First-principles data

the ordered PtGe0.5Si0.5(1 0 0) surface (Pmma) (7.4 Å film) was studied in rev-vdW-DF2 (remark: doubtful), where its workfunction equals 5.16 eV. Within DFT-LDA, YScO3 (Pnma) (remark: doubtful: it includes the strain energy of another functional's geometry) is found to have a formation energy of -3.94 eV/atom. Within r2SCAN meta-GGA, CsRbLi4I6 (C2/m) is found to have a me* of 0.33 m0. SnHfS2Se2 (Pm) was studied in DFT (PBE), where its calculated band gap equals 0.00 eV. A W-on-Nb substitution (WNb) (site 1 of 3) in ordered NbAs0.75P0.25 (C2) (1 in 16) was studied in r2SCAN meta-GGA, where its calculated ε(lowest unoccupied) − ε(highest occupied) equals 0.000 eV. Within DFT (PBE), the monoclinic silver carbonate(0 0 1) surface (14.8 Å film) is found to have a calculated band gap of 0.86 eV. As measured, Ag2CO3 (P21/m) has an optical gap of 2.36 eV (from a Tauc plot for an indirect gap, at an unstated temperature, by diffuse reflectance, on a powder). the Cu3Pt(0 1 0) surface (C2/m) (4.1 Å film) was studied in DFT (PBEsol) (remark: doubtful), where its D(E) averaged from about 0.2 eV below to about 0.2 eV above EF equals 0.508 states/eV per atom. Neutral H at an interstitial site (H_i) in tin dioxide (I-42d) (24-atom cell, O-rich) was studied in LAK (remark: doubtful: it includes the strain energy of another functional's geometry), where its defect formation enthalpy ΔHf equals 0.37 eV. Within DFT (PBE), hexagonal WC (P-6m2) (under -3% of biaxial strain in the (0001) plane) is found to have an a-axis length of 2.836 Å and a cell length c of 2.878 Å. In experiments on unstrained WC (hexagonal, P-6m2), a = 2.92, c = 2.85 Å. Within DFT (PBE), a (110) thin film of SnSeS (about 8 Å thick ({100} on the underlying cubic axes), with Te for the outermost S) is found to have a calculated smallest valence-to-conduction band gap at the same k-point of 0.402 eV. Within DFT (PBEsol), neutral Ge on the Si site (GeSi) in ordered Si0.5Ge0.5 (Iba2) (32-atom cell) is found to have a D(E) averaged from about 0.4 eV below to about 0.4 eV above EF of 0.199 states/eV per atom. Within r2SCAN meta-GGA, the VLi2O3(0 1 0) surface (Cc) (12.7 Å film) is found to have a net magnetic moment μ of 0.17 μB/atom.